Pb2SnS3 (P-3m1) by HSE06 -> calculated lowest direct band-gap energy E_dir 0.287 eV
ZnInPS (R3m) by DD-RSH-CAM -> calculated lowest direct band-gap energy E_dir 1.915 eV
sodium indium tin fluoride (NaInSnF₆) (P312), +0.5% biaxial strain in the (0001) plane by PBEsol -> calculated lowest direct band-gap energy E_dir 3.014 eV
NiAs-type magnesium telluride (P6₃/mmc), +0.5% biaxial strain in the (0001) plane by TPSSh -> calculated lowest direct band-gap energy E_dir 2.678 eV [measured: unstrained MgTe (F-43m): band gap 3.6 eV]
InAl₃P₂Sb₂ (R3m), +1.5% biaxial strain in the (0001) plane by optB88-vdW -> calculated lowest direct band-gap energy E_dir 0.359 eV
Ge₃Si (R3m) by GW (G0W0@HSE06) -> calculated lowest direct band-gap energy E_dir 1.338 eV
CsPN₂ (Fd3̄m) by N12-SX -> calculated lowest direct band-gap energy E_dir 4.670 eV
PbSnO3 (R-3) by r²SCAN0 -> calculated lowest direct band-gap energy E_dir 5.327 eV [measured: PbSnO3 (Fd-3m): band gap 2.8 eV (powder, UV-vis diffuse reflectance)]
potassium gold germanide (KAuGe₂) (P4/mmm) by evGW@r²SCAN -> calculated lowest direct band-gap energy E_dir 1.682 eV
Na2SrSnBr6 (R3), on the lattice of Na2CaSnBr6 by r²SCAN+SOC -> calculated lowest direct band-gap energy E_dir 3.652 eV
radium strontium selenide (Ra₃SrSe₄) (Cmmm) by HSE06 -> calculated lowest direct band-gap energy E_dir 3.012 eV
magnesium zinc arsenide (Mg₂ZnAs₂) (P3m1), -2.25% biaxial strain in the (0001) plane by HSE12s -> calculated lowest direct band-gap energy E_dir 1.790 eV
scandium yttrium nitride (ScYN₂) (P4/nmm) by r2SCAN -> calculated lowest direct band-gap energy E_dir 0.461 eV
beryllium zinc sulfide (BeZnS₂) (P4̄m2), -3% biaxial strain in the (001) plane by PBEsol -> calculated lowest direct band-gap energy E_dir 3.124 eV
ZnTiO₃ (zinc metatitanate) (P1̄), +1% biaxial strain in the (001) plane by HSE06 -> calculated lowest direct band-gap energy E_dir 5.009 eV [measured: unstrained ZnTiO3 (R-3): band gap 3.1 eV]
Cs2MgI4 (I4/mmm) by ωB97X -> calculated lowest direct band-gap energy E_dir 8.275 eV